Computed values

With GGA-PBE, we obtain for the (0001) facet of EuCd2As2 [P-3m1, No. 164] (7.3 Å thin film) an average nearest-neighbour interatomic distance of 2.773 angstrom, a film thickness measured between the outermost atomic centers of 4.864 angstrom and a smallest interatomic separation of 2.668 angstrom. With GGA-PBE, we obtain for ordered Cs0.5Rb0.5Cl0.5I0.5 [R3m, No. 160] an a of 5.115 angstrom, a c lattice constant of 25.46 angstrom, a mass density of 3.287 g/cm³, an average nearest-neighbour interatomic distance of 3.545 angstrom and a smallest interatomic separation of 3.459 angstrom. With RPBE, we obtain for ordered CaW0.5Mo0.5O4 [I-4, No. 82] (remark: doubtful: it includes the strain energy of another functional's geometry) a formation energy from the elements of -2.4 eV atom⁻¹. With PET-MAD-S 1.6 (machine-learned potential), we obtain for Sb_Ge (site 1 of 7) in ordered Sn0.25Ge1.75C [Cm, No. 8] (1-in-21 replacement) a substitution energy of 1.1 eV. With GGA-PBEsol, we obtain for the (010) surface of HfZrNbN3 [Imm2] (6.8 Å film) an electron work function of 2.4 eV. With GGA-PBEsol, we obtain for the (10-10) facet of Zr3C2N [P6322, No. 182] (4.9 Å thin film) an electron work function of 3.2 eV. With MS2, we obtain for Ga3PAsSb [P3m1, No. 156] (remark: doubtful: it includes the strain energy of another functional's geometry) a formation energy from the elements of -0.2 eV atom⁻¹. With DFT-LDA, we obtain for a two-dimensional structure of ordered SnS1.5Se0.5 [Cm, No. 8] (1-layer) (remark: doubtful) an ionisation energy of 6.5 eV. With GGA-PBEsol, we obtain for the (11-20) facet of ordered InP0.5As0.5 [R3m, No. 160] (4.2 Å thin film) a surface energy per unit area of 0.5 J m⁻². Calculations on PtPdSe2S2 [P21/c, No. 14] with GGA-PBEsol yield a smallest interatomic separation of 2.144 angstrom. With GGA-PBEsol, we obtain for a (110)-oriented film of tantalum (about 14 Å thick, with tungsten in place of the outermost tantalum) an electron work function of 4.8 eV. Calculations on V_S⁰ in titanium disulfide [I41/amd, No. 141] (24-atom simulation cell, S-rich chemical potentials) with GGA-PBE (remark: doubtful: it includes the strain energy of another functional's geometry) yield a defect formation energy of 1.5 eV. With r2SCAN meta-GGA, we obtain for Ir4Pd4Ge3Si5 [Pm] an average volume per atom of 15 Å³/atom. With CHGNet 0.3.0 (machine-learned potential), we obtain for the (010) facet of HfPdSi [Pnma, No. 62] (7.7 Å thin film) a surface energy per unit area of 1.2 J m⁻². With HSE06 hybrid DFT, we obtain for ordered Sc0.5Al0.25In0.25N [Pmm2, No. 25] a calculated band-gap energy of 2.4 eV. Calculations on MgZnSi2N4 [P21] with DFT-LDA (remark: doubtful: it includes the strain energy of another functional's geometry) yield a formation energy from the elements of -1.3 eV atom⁻¹. Calculations on a neutral S vacancy (next to 2 Sn) in SnSiS4 [P-4m2] (24-atom cell, from the pure elements) with rVV10 yield a defect formation energy of 0.9 eV. Calculations on ordered Hf0.25Zr0.25Ti0.5N [I4/mmm, No. 139] with SevenNet-l3i5 (machine-learned potential) (remark: without LO-TO splitting) yield a highest Γ-point phonon frequency of 598 cm-1. With GGA-PBE, we obtain for ordered Hf0.5Ti0.5O2 [P2/c, No. 13] an average volume per atom of 13 Å³/atom. With r2SCAN+rVV10, we obtain for As substituting for Te in Ga2S2Te [I41md] (25% As) a total spin magnetic moment of the cell of 1 μB and a maximum spin magnetic moment on a single atom of 0.390 μB. Calculations on Ag_Cd (site 2 of 3) in MgCd3Zn2S6 [P3m1, No. 156] (1-in-9 replacement) with PW91 yield a calculated largest spacing between adjacent energy levels near the Fermi level of 1.283 eV and a calculated energy gap between occupied and unoccupied states of 0.000 eV. With GGA-PBE, we obtain for the (11-20) facet of lanthanum copper oxysulfide [P-6m2, No. 187] (6.0 Å thin film) an average nearest-neighbour interatomic distance of 2.172 angstrom, a film thickness measured between the outermost atomic centers of 4.483 angstrom and a smallest interatomic separation of 2.078 angstrom. With GGA-PBE, we obtain for the (110) facet of NaCl-type rubidium hydride (4.2 Å thin film) (remark: doubtful: it includes the strain energy of another functional's geometry) a surface energy per unit area of 0.2 J m⁻². Calculations on the (010) facet of InGaAlAs3 [Cm, No. 8] (4.2 Å thin film) with GGA-PBE yield a surface energy per unit area of 0.4 J m⁻². With HSE06@PBE, we obtain for ordered W0.5Mo0.5S1.25Se0.75 [Cm, No. 8] a calculated smallest direct gap of 1.983 eV. Calculations on Se substituting for P in Ga4SbP3 [P-43m] (1 in 12) with PBE+D3 (remark: doubtful) yield a total spin magnetic moment of the cell of 0.000 μB and a maximum spin magnetic moment on a single atom of 0.000 μB. Calculations on a two-dimensional structure of TaWSe4 [Pmmn, No. 59] (2-layer stack) with AM05 (remark: doubtful: the run may have ended in a false, metastable or unconverged electronic or spin state) yield an electron work function of 5.3 eV. With r2SCAN meta-GGA, we obtain for the (11-20) facet of RuCoNi [P3m1, No. 156] (5.1 Å thin film) a near-Fermi-level density of states (DOS, window half-width ≈ 0.2 eV) of 1.212 states/eV per atom, a spin polarization near the Fermi level of -2.45 % and a maximum spin magnetic moment on a single atom of 2.036 μB. With MACE-MPA-0+D3(BJ) (machine-learned potential), we obtain for SrH4O3 [Pmc21, No. 26] an average volume per atom of 9 Å³/atom. With PET-OMAD-S (machine-learned potential), we obtain for wurtzite-derived zinc silicon nitride an average volume per atom of 10 Å³/atom. Calculations on a sheet of WS2 [P63/mmc] (2 layers) with r2SCAN+rVV10 yield an ionisation energy of 5.5 eV. As measured, WS2 (R3m) has an ionisation energy of 5.74 eV (film, 1 layer). With GGA-PBEsol, we obtain for CoFe [Cmmm, No. 65] a near-Fermi-level density of states (DOS, window half-width ≈ 0.2 eV) of 0.884 states/eV per atom, a spin polarization near the Fermi level of -62.42 % and a maximum spin magnetic moment on a single atom of 2.571 μB. As measured, CoFe (Pm-3m) has an ordered moment of 2.8 μB (for Fe, ordered alloy, approximate, neutron diffraction and magnetization).